{"formula": "tetragonal Au2CdSiTe4", "sg": "I-42m, no. 121", "xc": "DFT-HSE06", "heat of formation [eV per atom]": -0.20}
{"formula": "monoclinic lead bromide (PbBr3)", "sg": "C2/m, no. 12", "case": "shear strain of +1.12% between the [100] and [010] directions", "xc": "r2SCAN+rVV10", "calculated direct band gap [eV]": 2.235}
{"formula": "orthorhombic WAl3 intermetallic", "sg": "Pmm2, no. 25", "xc": "EAM (force field)", "remark": "doubtful: it relaxed to a cell whose proportions differ from the given one's by over 8%", "volume [Å3/atom]": 17.3}
{"formula": "tetragonal CaCuAsN", "sg": "P4/nmm, no. 129", "xc": "HSE03", "near-Fermi-level density of states (DOS, window half-width ≈ 0.2 eV) [states/eV per atom]": 0.172}
{"formula": "tetragonal AgY2Sc intermetallic", "sg": "P4/mmm, no. 123", "xc": "MS-B86bl", "volume [Å3/atom]": 27.0}
{"formula": "rhombohedral ordered Hg0.2Zn0.8S0.2Se0.8", "sg": "R3m, no. 160", "case": "(10-10) in-plane biaxial strain of +1%, no out-of-plane cell relaxation", "xc": "DFT-HSE06", "remark": "without LO-TO splitting", "highest Γ-point phonon frequency [1/cm]": 307}
{"formula": "rhombohedral manganese hafnium fluoride (MnHfF6)", "sg": "R-3, no. 148", "xc": "DFT-r2SCAN", "remark": "without LO-TO splitting", "highest Γ-point phonon frequency [1/cm]": 652}
{"formula": "tetragonal Zr4NiCo intermetallic", "sg": "I422, no. 97", "xc": "DFT-r2SCAN", "remark": "without LO-TO splitting", "highest Γ-point phonon frequency [1/cm]": 200}
{"formula": "AlNbPt2", "sg": "P4/mmm", "xc": "DFT (LDA)", "remark": "without LO-TO splitting", "highest Γ-point phonon frequency [1/cm]": 335}
{"formula": "cubic potassium sodium iridium hydride (K2NaIrH6)", "sg": "Fm-3m, no. 225", "case": "+0.8% (110) biaxial strain", "xc": "TPSS", "calculated direct band gap [eV]": 2.733}
{"formula": "orthorhombic VAu intermetallic", "sg": "Cmmm, no. 65", "xc": "PBEsol+DMFT", "max. long-lived d moment (PM state) [Bohr magnetons]": 0.843, "instantaneous d-shell moment (maximum over sites) [Bohr magnetons]": 2.142, "effective mass enhancement": 1.720}
{"formula": "CdI2-type HfS2", "xc": "rVV10", "lowest zone-centre optic mode frequency (negative when imaginary) [1/cm]": 136.4, "average κL at room temperature [W m-1 K-1]": 10.37, "lattice contribution to the thermal conductivity normal to the c axis at room temperature [W m-1 K-1]": 14.00, "c-axis phonon thermal conductivity κph at room temperature [W m-1 K-1]": 3.111, "average lattice thermal conductivity of the isotopically pure crystal at room temperature [W m-1 K-1]": 10.43}
{"formula": "Heusler NbCo2Al", "sg": "Fm-3m", "xc": "PBEsol+SOC", "total magnetic moment per atom [μB/atom]": 0.50, "measured": "saturation moment per atom 0.3375 μB"}
{"formula": "C2ClNO", "sg": "P-1", "case": "at 3 GPa", "xc": "PET-OMAD-S+D3(BJ) (machine-learned potential)", "volume [Å3/atom]": 13.6}
{"formula": "tetragonal V2Cu3 intermetallic", "sg": "I4/mmm, no. 139", "xc": "PBEsol+SOC", "near-Fermi-level density of states (DOS, window half-width ≈ 0.2 eV) [states/eV per atom]": 1.002}
{"formula": "orthorhombic ScNb5 intermetallic", "sg": "Cmmm, no. 65", "xc": "DFT-PBEsol", "remark": "without LO-TO splitting", "highest Γ-point phonon frequency [1/cm]": 229}